Compound	Symmetry	Case	Theory	Remark	Result	observed
BIr$_6$Sc$_2$	Fm$\bar{3}$m, no. 225	Nb$_\text{Sc}$ defect, 1-in-8 replacement	r²SCAN	-	lattice constant a 8.005 Å; mean distance between the dopant and its 12 nearest neighbours 2.795 Å; relative change in mean atomic volume -0.235 %	-
rock-salt MgSe	Fm-3m	-	HSE06	-	computed maximum gap around the Fermi energy 2.660 eV; computed occupied-unoccupied gap 2.660 eV	MgSe (zinc blende, F-43m): band gap = 4.05 eV (300 K)
HgMg$_2$Se$_3$	Cc, no. 9	Tl$_\text{Hg}$ defect, 1-in-6 replacement	TM	doubtful: it includes the strain energy of another functional's geometry	substitution energy 0.50 eV	-
Al$_8$AsP$_7$	Amm2, no. 38	-	HSE06	-	computed maximum gap around the Fermi energy 2.132 eV; computed occupied-unoccupied gap 2.132 eV	-
CaCu7O12	Im-3	neutral Cu vacancy (6-fold site), 40-atom cell	HSE06	-	density of states N(E) averaged over approximately E$_F$ ± 0.4 eV 0.206 states/eV per atom	-
InTe$_5$Y$_6$	C2/m, no. 12	V$_\text{Te}^{0}$ defect (site 1 of 3), 36 atoms/cell	LDA	-	density of states N(E) averaged over approximately E$_F$ ± 0.4 eV 0.467 states/eV per atom	-
La4CoBi2	Cmmm	-	r²SCAN	-	formation enthalpy -0.73 eV per atom	-
scheelite-type ScVO4	I41/a	(001) surface, 13.2 Å film	PBEsol+U	-	computed lowest direct bandgap 2.567 eV	bulk ScVO4 (I41/amd): optical gap = 3.49 eV (77 K, lowest band of the luminescence excitation spectrum)
BaPbHgO2Br2	Cm	neutral O vacancy (4-fold site), 28-atom cell, from the pure elements	HSE06	-	ΔE$_f$ 2.49 eV	-
As$_3$In$_5$P$_2$	I$\bar{4}$m2, no. 119	(100) facet, 6.4 Å thick	r2SCAN+D4	-	E$_{surf}$ 0.76 J/m²	-
IrLaPd	Imma, no. 74	-	r²SCAN	-	V/N 19.3 Å^3/atom	-
As$_5$Ga$_6$In$_2$P$_3$	P1, no. 1	As$_\text{Ga}^{0}$ defect (site 4 of 6), 32 atoms/cell	r²SCAN	-	mean outward relaxation of the nearest neighbours around the defect 0.134 Å; maximum atomic displacement in the host lattice 0.167 Å	-
Au$_5$CaGa$_2$	Immm, no. 71	-	HSE06	doubtful: it includes the strain energy of another functional's geometry	formation enthalpy -0.36 eV per atom	-
Na4SeS3	P3m1	-	SevenNet-0 (machine-learned potential)	-	formation enthalpy -0.83 eV per atom	-
Br$_6$K$_2$V	C2/m, no. 12	(001) facet, 5.9 Å thick	PBEsol	-	E$_{surf}$ 0.07 J/m²	-
Br$_5$ClRb$_2$Zr	I4mm, no. 107	Cl$_\text{Br}^{0}$ defect (1-fold site), 36 atoms/cell	DD-PBE0	-	computed maximum gap around the Fermi energy 5.083 eV; computed occupied-unoccupied gap 5.083 eV	-
Al$_4$W	P1, no. 1	Pb$_\text{W}$ defect (11-fold site), 1-in-6 replacement	r²SCAN	-	lattice constant a 5.276 Å; lattice constant b 5.308 Å; c-axis lattice parameter 9.311 Å; mean distance between the dopant and its 11 nearest neighbours 2.970 Å; relative change in mean atomic volume 3.909 %	-
BiCu$_3$S$_4$	Pmn2$_1$, no. 31	-	PBEsol	-	minimum optical phonon frequency ω$_{min}$ at the Γ point (imaginary modes negative) 28.51 cm⁻¹	-
Ir$_4$VW$_3$	Imm2, no. 44	-	r²SCAN	-	density of states N(E) averaged over approximately E$_F$ ± 0.4 eV 0.658 states/eV per atom	-
AlO$_4$V	C2/m, no. 12	-	PET-MAD-S 1.6 (machine-learned potential)	-	minimum optical phonon frequency ω$_{min}$ at the Γ point (imaginary modes negative) 135.7 cm⁻¹	-
InSb2O4Br	P4/mmm	neutral In vacancy, 32-atom cell, from the pure elements	PBEsol	-	ΔE$_f$ 5.86 eV	-
Ag$_2$Au$_4$Ca	I4/mmm, no. 139	(101) facet, 4.3 Å thick	LDA	-	electron work function 5.24 eV	-
BaIrO$_5$	P$\bar{1}$, no. 2	Ru$_\text{Ir}$ defect, 1-in-4 replacement	vdW-DF2	-	density of states N(E) averaged over approximately E$_F$ ± 0.4 eV 0.502 states/eV per atom	-
Cu$_4$Rh	I4/m, no. 87	O$_\text{i}^{0}$ defect, 30-atom supercell, Rh-rich conditions	HSE06	doubtful: it includes the strain energy of another functional's geometry	ΔE$_f$ 0.92 eV	-
Cu$_4$P$_2$Sc	P4$_2$/mnm, no. 136	Cu$_\text{Sc}^{0}$ defect, 28-atom host supercell, chemical potentials taken from the elemental phases	PBEsol	-	ΔE$_f$ 3.84 eV	-
MgPt$_4$Sc$_5$	P4/mmm, no. 123	-	PET-MAD-S 1.6 (machine-learned potential)	-	formation enthalpy -1.08 eV per atom	-
GeSi3C	R3m	Ga substituting for Si (site 3 of 6), 1 in 18	r2SCAN+rVV10	-	substitution energy 0.60 eV	-
AgNRhSr$_2$	P4/mmm, no. 123	-	PBEsol	-	V/N 21.5 Å^3/atom	-
AuNb$_8$	I4/mmm, no. 139	-	r²SCAN	-	computed band gap 0.00 eV	-
CrMo$_2$	P$\bar{3}$m1, no. 164	(0001) facet, 5.3 Å thick	SOGGA	-	electron work function 3.84 eV	-
Co$_3$Fe$_3$Ni	I4mm, no. 107	(110) facet, 5.2 Å thick	r2SCAN+rVV10	doubtful: it includes the strain energy of another functional's geometry	E$_{surf}$ 2.82 J/m²	-
Ni$_5$Ti$_3$	P4/mmm, no. 123	(110) facet, 4.3 Å thick	r²SCAN	-	density of states N(E) averaged over approximately E$_F$ ± 0.2 eV 0.916 states/eV per atom	-